Simulation summary

In the lab, LiBa4Ga5Se12 (P-421c) shows a = 13.591, c = 6.515 Å (93 K, diffraction). We ran HSE06 hybrid DFT on tetragonal lithium barium gallium selenide LiBa$_4$Ga$_5$Se$_{12}$ (P$\bar{4}$2$_1$c) and found that its cell parameter a is 13.756 Å and its c-axis lattice parameter is 6.534 Å.
Experiment gives SnS2 (P-3m1) a refractive index of 2.72 (CdI2 type, single crystal, at 2100 nm, in the basal plane, 300 K, reflectivity) and a size of the birefringence of 0.69 (CdI2 type, single crystal, at 690 nm). When 2H-tin disulfide (P$\bar{3}$m1) is calculated with DFT-LDA (remark: of the electrons alone, at long wavelengths), the refractive index is 2.99 and the optical anisotropy Δn is 0.262.
When CaSnSiO5 (C2/c) is calculated with rVV10, the formation energy per atom is -2.7 eV per atom.
Measurements on CaFeSi2O6 (C2/c) find a bulk modulus of 118 GPa (single crystal, single-crystal X-ray P-V data to 9.97 GPa). We ran AM05 on CaFeSi2O6 (C2/c) and found that its bulk elastic modulus is 110 GPa.
We ran MS2 on monoclinic cesium bismuth telluride (C2/m) and found that its formation energy per atom is -0.4 eV per atom.
When orthorhombic La-Ni compound La$_3$Ni (Pnma) is calculated with r2SCAN+rVV10, the magnetization M is 0.0 μB per atom.
When Ni2ZrAl (Fm-3m) is measured, a = 6.12 Å. We ran rev-vdW-DF2 on Ni2ZrAl (Fm-3m) and found that its cell parameter a is 6.097 Å.
As measured, CdIn2O4 (Fd-3m) has a = 9.167 Å (spinel). We ran r2SCAN+D4 on spinel CdIn2O4 (Fd-3m) and found that its cell parameter a is 9.178 Å.
Experimentally, BiNbO4 (Pnna) has a volume of 13.83 Å³/atom (diffraction). When alpha-bismuth niobate is calculated with r2SCANh, the average volume per atom is 14 A^3/atom.
When Ba(IO3)2·H2O (C2/c) is measured, b = 7.981 Å (single crystal, 295 K, single-crystal X-ray diffraction, on the paper's own axes). When Ba(IO3)2·H2O (C2/c) is calculated with AM05, the cell parameter a is 13.402 Å, the lattice constant b is 8.116 Å, the c-axis lattice parameter is 8.995 Å and the unit cell parameter beta is 131.79 degrees.
We ran vdW-DF-cx on beta-manganese monoboride and found that its spin magnetic moment of Mn is 1.77 μ_B.
In experiments on Bi2Se3 (R-3m), the Debye temperature is 182 K. When rhombohedral bismuth selenide is calculated with rev-vdW-DF2, the compressional wave velocity v$_p$ is 2.91 km s⁻¹, the shear wave velocity is 1.69 km s⁻¹ and the Θ$_D$ is 176 K.
Measurements on Co2Al5 (P63/mmc) find a Debye temperature of 601 K (single crystal, calorimetric, relaxation calorimetry). When Co2Al5 (P63/mmc) is calculated with revPBE+D3, the compressional wave velocity v$_p$ is 7.77 km s⁻¹, the shear wave velocity is 4.65 km s⁻¹ and the Θ$_D$ is 648 K.
Measurements on Au2HfAl (Fm-3m) find a = 6.55 Å (Cu2AlMn type, from two-phase alloy of this nominal composition, X-ray powder diffraction). We ran r2SCANh on cubic Au-Hf-Al compound Au$_2$HfAl (Fm$\bar{3}$m) and found that its cell parameter a is 6.565 Å.
In experiments on Al2Mn3Si3O12 (Ia-3d), the volume is 9.79 Å³/atom (261 K, diffraction). We ran LAK on cubic Al$_2$Mn$_3$Si$_3$O$_{12}$ (Ia$\bar{3}$d) and found that its average volume per atom is 10 A^3/atom.
In experiments on Mg (P63/mmc), the highest zone-centre phonon is 7.23 THz, or 241 cm⁻¹ (hcp, 290 K, Γ3+ mode, from force-constant fit to measured phonon data). We ran PBEsol, harmonic, on the crystal relaxed again in that on hexagonal close-packed magnesium (remark: without LO-TO splitting) and found that its highest optical phonon frequency at Γ is 252 cm-1.
In the lab, Ce2O3 (P-3m1) shows a formation enthalpy of -1802.9 kJ/mol (A-type, 298 K). We ran revPBE+D3 on Ce2O3 (P-3m1) and found that its formation energy per atom is -3.2 eV per atom.
As measured, V4AlS8 (F-43m) has a = 9.656 Å (X-ray powder diffraction). When lacunar spinel V$_4$AlS$_8$ (F$\bar{4}$3m) is calculated with optB86b-vdW, the cell parameter a is 9.598 Å.
We ran PBE0 on tetragonal KO2 (I4/mmm) and found that its spin magnetic moment of O is 0.31 μ_B.
When orthorhombic cesium lead bromide is calculated with HSEsol, the elastic constant C$_{33}$ is 20.9 GPa, the elastic constant C$_{44}$ is 5.7 GPa and the elastic constant C$_{66}$ is 7.0 GPa.
In the lab, Nd2Ti2O7 (P21) shows a static permittivity of 36.5 (ceramic, at 9.1 GHz). We ran DFT-LDA on layered perovskite neodymium dititanate and found that its low-frequency dielectric constant is 35.
Measurements on InMnCu2 (Fm-3m) find a saturation moment per atom of 0.988 μB (Heusler, 0 K). When L21 InMnCu$_2$ is calculated with r2SCAN meta-GGA, the magnetization M is 1.0 μB per atom.
As measured, OsAl2 (I4/mmm) has a = 3.162, c = 8.302 Å. We ran optB88-vdW on tetragonal Os-Al compound OsAl$_2$ (I4/mmm) and found that its cell parameter a is 3.188 Å and its c-axis lattice parameter is 8.312 Å.
In experiments on Cr2Ca3Si3O12 (Ia-3d), the formation enthalpy is -6034.6 kJ/mol (uvarovite, 298 K). We ran r2SCAN meta-GGA on uvarovite (Cr$_2$Ca$_3$Si$_3$O$_{12}$) and found that its formation energy per atom is -3.1 eV per atom.